Formula, Space group, System, Theory, Remark, Result, lab value
θ-TaN, -, "point defect H_i^0, simulation box of 36 atoms", DFT (PBE), -, density of states N(E) averaged over approximately EF ± 0.4 eV 0.072 states/eV per atom, -
zinc-blende InP (110) surface, -, 8.4 Å slab, PBE0@PBE, -, IP 5.97 eV, "ionisation energy 5.69 eV (zincblende, (110) face, 300 K, photoemission)"
Zr2Ta5C7, P-1, "point defect V_C^0 (site 1 of 4), simulation box of 28 atoms", DFT (PBEsol), -, average outward displacement of the defect's nearest neighbors 0.081 Å; largest host-atom relaxation distance 0.115 Å, -
TaPbSe2, P-6m2, -, DFT (PBE), -, lattice parameter a 3.481 Å; c-axis lattice parameter 9.507 Å; volumetric mass density 9.089 g/cm3; average distance from each atom to its closest neighbor 2.729 Å; min. internuclear distance 2.609 Å, "a = 3.44, c = 9.35 Å (diffraction)"
Ti2ZnSn (110) surface, Pmmm, 7.1 Å slab, r2SCAN meta-GGA, -, vacuum work function 4.20 eV, -
ZrSnS4, P3m1, "point defect In_Sn, substituted fraction x = 1/4", DFT-LDA, "doubtful: the moment doesn't fit the electron count, so bands are partly filled on this k-mesh", net spin magnetisation per cell 0.562 Bohr magnetons; largest atomic spin magnetic moment 0.058 Bohr magnetons, -
Ruddlesden-Popper Ba2PbO4 (001) surface, -, 13.4 Å slab, revPBE+D3(BJ), -, IP 3.78 eV, -
Ti3NiSi4, Pm, "point defect As_Si (next to 2 Ni, 3 Si and 4 Ti), As doping level: 12.5%", DFT (PBE), -, density of states N(E) averaged over approximately EF ± 0.4 eV 0.583 states/eV per atom, -
Ga2AlP2As, Imm2, -, DFT (PBEsol), doubtful, average electron effective mass 0.36 m0, -
rock-salt TiN, Fm-3m, "neutral O interstitial, 32-atom cell", r2SCAN meta-GGA, -, density of states N(E) averaged over approximately EF ± 0.4 eV 0.416 states/eV per atom, -
CdHgS2, -, "(11-20) film, about 8 Å thick, with Te for the outermost S", revPBE, -, calculated band gap Eg 1.50 eV, -
BN, P-6m2, "2D form, 1L", r²SCAN+rVV10, -, cleaving energy 0.36 J/m^2, -